Calculated properties

compound	space group	case	functional	remark	result	measured
BaRuIrAs2	I-4m2	-	DFT-PBEsol	-	bulk modulus B<sub>0</sub> 91 GPa	-
cubic BaF2	Fm-3m	+1.6% biaxial strain in the (110) plane	DFT-PBEsol	without LO-TO splitting	highest-frequency Γ mode without LO–TO splitting 240 cm⁻¹	unstrained BaF2 (fluorite, Fm-3m): highest zone-centre phonon = 240.9 cm⁻¹ (single crystal, 300 K, Raman spectroscopy)
WS<sub>3</sub> (tungsten trisulfide)	Pmma, #51	-	DFT-PBEsol	doubtful	density of electronic states g(E) within roughly 0.4 eV on either side of the Fermi level 0.287 states/eV per atom	-
Al4 Cu1 Pd1 Sc2	Amm2, #38	on the lattice of Y2PdCuAl4	N12	-	density of electronic states g(E) within roughly 0.2 eV on either side of the Fermi level 0.368 states/eV per atom	-
In1 O7 Si2 Y1	C2, #5	-	DFT-PBEsol	-	hole eff. mass (directional harmonic avg.) 2.349 m₀; polycrystalline shear modulus in the Voigt-Reuss-Hill approximation 58.63 GPa; Young's modulus (Voigt–Reuss–Hill average) 155.2 GPa; highest Γ-point phonon frequency of the simulation cell 1054 cm⁻¹; ν (Hill average) 0.323; longitudinal wave velocity of the polycrystalline aggregate 7.053 km s⁻¹	-
Ba1 Zn1	P4/mmm, #123	-	DFT-PBEsol	-	EPC constant λ 0.531; electron mean free path λ (300 K) 5.631 nm	-
Cd4 Se5 Sn1	I-4, #82	-	DFT-PBEsol	-	volume 29.8 Å³ per atom	-
Ni8 Sn1	I4/mmm, #139	+3% biaxial strain in the (001) plane	DFT-r2SCAN	without LO-TO splitting	highest-frequency Γ mode without LO–TO splitting 258 cm⁻¹	-
BaAg2Sb4	Fddd	-	DFT-PBEsol	without LO-TO splitting	highest-frequency Γ mode without LO–TO splitting 183 cm⁻¹	-
WCu2Ag	P4/mmm	-	DFT-PBEsol	without LO-TO splitting	highest-frequency Γ mode without LO–TO splitting 226 cm⁻¹	-
Al2 Cd1 Ga2 O8 Zn1	C2/m, #12	-	DFT-r2SCAN	-	formation energy -2.22 eV per atom	-
As1 In3 P2	Imm2, #44	-	DFT-PBEsol	-	shear sound speed (polycrystalline) 2.446 km s⁻¹; elastic Debye temperature θ<sub>D</sub> 273.3 K	-